First-principles data

Formula & Space group & System & Theory & Result & experiment \\
\hline
MoGe2 & Pnma & - & r2SCAN+DMFT at 600 K with a fixed double counting, paramagnetic & paramagnet's gap by DMFT 0.0 eV; mass enhancement by DMFT 1.10; instantaneous local moment by DMFT 1.718 μB & MoGe2 (phase not stated): band gap 0 eV (metallic, no gap) \\
cubic Mn$_6$FeGaN$_2$ (manganese iron gallium nitride) & Fm$\bar{3}$m & - & r2SCAN+DMFT at 600 K with a fixed double counting, paramagnetic & paramagnet's gap by DMFT 0.0 eV; largest instantaneous local moment along one axis by DMFT 3.06 μB; paramagnet's largest lasting local moment along one axis by DMFT 2.60 μB & - \\
orthorhombic Mn$_5$B$_6$ (manganese boride) & Cmmm & u: 6.0, double counting: fixed, bands: pbesol, kelvin: 300 & PBEsol+DMFT at 300 K with U = 6 eV and a fixed double counting, paramagnetic & paramagnet's gap by DMFT 0.0 eV; paramagnet's largest lasting local moment along one axis by DMFT 1.43 μB; largest instantaneous local moment along one axis by DMFT 2.36 μB & - \\
orthorhombic VSn$_2$ intermetallic & Fddd & - & PBEsol+DMFT at 600 K with a fixed double counting, paramagnetic & paramagnet's gap by DMFT 0.0 eV; mass enhancement by DMFT 1.47; electronic heat capacity coefficient γ by DMFT, per formula unit 9.2 mJ/(mol K²); largest instantaneous local moment along one axis by DMFT 2.00 μB; paramagnet's largest lasting local moment along one axis by DMFT 0.52 μB & - \\
orthorhombic VCr$_2$C$_2$ (vanadium chromium carbide) & Cmc2$_1$ & double counting: fixed, bands: r2scan, kelvin: 600 & r2SCAN+DMFT at 600 K with a fixed double counting, paramagnetic & paramagnet's gap by DMFT 0.0 eV; mass enhancement by DMFT 1.28; electronic heat capacity coefficient γ by DMFT, per formula unit 12.6 mJ/(mol K²); lasting local moment by DMFT 0.25 μB; instantaneous local moment by DMFT 1.927 μB & - \\
tetragonal V$_4$Mo$_3$Al intermetallic & P4/mmm & double counting: fixed, bands: pbesol, kelvin: 600 & PBEsol+DMFT at 600 K with a fixed double counting, paramagnetic & paramagnet's gap by DMFT 0.0 eV; mass enhancement by DMFT 1.20; electronic heat capacity coefficient γ by DMFT, per formula unit 14.7 mJ/(mol K²); paramagnet's largest lasting local moment along one axis by DMFT 0.10 μB; largest instantaneous local moment along one axis by DMFT 1.85 μB & - \\
tetragonal VTe (vanadium telluride) & P4/nmm & - & r2SCAN+DMFT at 600 K with a fixed double counting, paramagnetic & paramagnet's gap by DMFT 0.0 eV; largest instantaneous local moment along one axis by DMFT 1.97 μB; paramagnet's largest lasting local moment along one axis by DMFT 0.64 μB & - \\
triclinic FeCo$_4$Ni$_7$ intermetallic & P$\bar{1}$ & - & PBEsol+DMFT at 600 K with a fixed double counting, paramagnetic & paramagnet's gap by DMFT 0.0 eV; largest instantaneous local moment along one axis by DMFT 2.71 μB; paramagnet's largest lasting local moment along one axis by DMFT 2.45 μB & - \\
orthorhombic ZrTaN$_3$ (zirconium tantalum nitride) & Ibca & double counting: following, bands: pbesol, kelvin: 600 & PBEsol+DMFT at 600 K, paramagnetic & paramagnet's gap by DMFT 1.8 eV; lasting local moment by DMFT 0.06 μB; instantaneous local moment by DMFT 1.427 μB & - \\
hexagonal FeAl$_6$Sn$_2$ intermetallic & P$\bar{6}$2m & - & r2SCAN+DMFT at 600 K with a fixed double counting, paramagnetic & paramagnet's gap by DMFT 0.0 eV; mass enhancement by DMFT 1.06; electronic heat capacity coefficient γ by DMFT, per formula unit 4.4 mJ/(mol K²); largest instantaneous local moment along one axis by DMFT 1.55 μB; paramagnet's largest lasting local moment along one axis by DMFT 0.04 μB & - \\
Co2MnGe & Fm-3m & - & PBEsol+DMFT at 600 K with a fixed double counting, paramagnetic & paramagnet's gap by DMFT 0.0 eV; largest instantaneous local moment along one axis by DMFT 3.58 μB; paramagnet's largest lasting local moment along one axis by DMFT 3.40 μB & band gap 0 eV (L21 Heusler, metallic, no gap) \\
tetragonal TiNiCu intermetallic & I4mm & - & PBEsol+DMFT at 600 K with a fixed double counting, paramagnetic & paramagnet's gap by DMFT 0.0 eV; mass enhancement by DMFT 1.18; electronic heat capacity coefficient γ by DMFT, per formula unit 3.9 mJ/(mol K²); largest instantaneous local moment along one axis by DMFT 1.62 μB; paramagnet's largest lasting local moment along one axis by DMFT 0.08 μB & - \\
orthorhombic Hf$_2$TiC$_3$ (hafnium titanium carbide) & Immm & double counting: fixed, bands: r2scan, kelvin: 600 & r2SCAN+DMFT at 600 K with a fixed double counting, paramagnetic & paramagnet's gap by DMFT 0.0 eV; mass enhancement by DMFT 1.02; electronic heat capacity coefficient γ by DMFT, per formula unit 1.8 mJ/(mol K²); lasting local moment by DMFT 0.01 μB; instantaneous local moment by DMFT 1.458 μB & - \\
Heusler Co$_2$FeSi & - & - & r2SCAN+DMFT at 600 K with a fixed double counting, paramagnetic & paramagnet's gap by DMFT 0.0 eV; largest instantaneous local moment along one axis by DMFT 2.69 μB; paramagnet's largest lasting local moment along one axis by DMFT 2.47 μB & - \\
Ti2NbZn & P4/mmm & double counting: fixed, bands: pbesol, kelvin: 600 & PBEsol+DMFT at 600 K with a fixed double counting, paramagnetic & paramagnet's gap by DMFT 0.0 eV; mass enhancement by DMFT 1.16; electronic heat capacity coefficient γ by DMFT, per formula unit 16.5 mJ/(mol K²); paramagnet's largest lasting local moment along one axis by DMFT 0.19 μB; largest instantaneous local moment along one axis by DMFT 1.76 μB & - \\
hexagonal MnPtGa & - & - & PBEsol+DMFT at 600 K with a fixed double counting, paramagnetic & paramagnet's gap by DMFT 0.0 eV; largest instantaneous local moment along one axis by DMFT 3.85 μB; paramagnet's largest lasting local moment along one axis by DMFT 3.73 μB & - \\